Calculations on CoTe (space group P63/mmc) with r²SCAN yield a formation energy from the elements of 0.04 eV atom⁻¹. In experiments on it, the formation enthalpy is -37.6 kJ/mol, or -0.195 eV/atom (NiAs type, 298 K).

Calculations on SnTiCa2O6 (space group P4/mmm) with GGA-PBEsol (remark: doubtful: it includes the strain energy of another functional's geometry) yield a formation energy from the elements of -2.65 eV atom⁻¹.

Calculations on Sc2YLuO6 (space group P4/mmm) with GGA-PBE yield a formation energy from the elements of -2.98 eV atom⁻¹.

Calculations on BiSrSi2 (space group P4/mmm) (pressurized to 0.5 GPa) with GGA-PBE yield a density of states N(E) averaged over approximately E_F ± 0.2 eV of 0.612 states/eV per atom.

With rigid-ion Morse (force field), we obtain for ordered Ge0.5Si0.5O2 (space group Cmmm) ((001) plane strained biaxially by -1.5%) (remark: without LO-TO splitting) a top zone-centre optical mode of 1031 cm-1.

Calculations on Nb12Pt2AgAl (space group P2/m) with GGA-PBE yield a density of states N(E) averaged over approximately E_F ± 0.4 eV of 1.037 states/eV per atom.

Calculations on Cd3S2Se (space group P3m1) (pressurized to 3 GPa) with GGA-PBEsol yield a C33 of 102.4 GPa, a C44 of 12.59 GPa, a Poisson's ratio (Hill) of 0.403, an isotropic aggregate V_P of 4.124 km/s, a speed of sound (shear waves, polycrystal) of 1.660 km/s and a Debye temperature Θ_D from the average sound velocity of 192.0 K.

With GLLB-SC, we obtain for tetragonal TiSrO3 a calculated minimum direct band gap of 4.030 eV. As measured, it has a band gap of 3.26 eV (perovskite, single crystal, 3 K, optical absorption).

Calculations on B2 AuZn (space group Pm-3m) with GGA-PBEsol yield a volume of 15.3 A^3/atom. When AuZn (Pm-3m) is measured, the volume is 15.48 Å³/atom (diffraction).

With GGA-PBEsol, we obtain for GaInNSb (space group R3m) ((0001) plane strained biaxially by +2.4%) a strain component in the direction normal to (0001) of -1.544 %.

Calculations on Nb2Mo2CN3 (space group P3m1) with TPSS yield a density of states N(E) averaged over approximately E_F ± 0.2 eV of 0.326 states/eV per atom.

With PBE0@PBE, we obtain for GaInO3 (space group Cm) a calculated minimum direct band gap of 3.835 eV. In the lab, GaInO3 (β-Ga2O3 type, C2/m) shows a band gap of 3.3 eV (approximate).

With GGA-PBE, we obtain for CuTi (space group Pm-3m) (using the ScCu cell parameters) a compression modulus of 56 GPa.

With WC, we obtain for HfSiC2 (space group P3m1) ((0001)-plane biaxial strain: +3%, cell clamped out of plane) a calculated band gap of 0.76 eV.

With GGA-PBE, we obtain for CO2 (space group P42/mnm) a calculated band gap of 0.47 eV.

With revPBE, we obtain for a two-dimensional structure of SnSe (both in-plane lattice constants changed by +1%) (remark: doubtful) an average electron effective mass of 0.21 mₑ.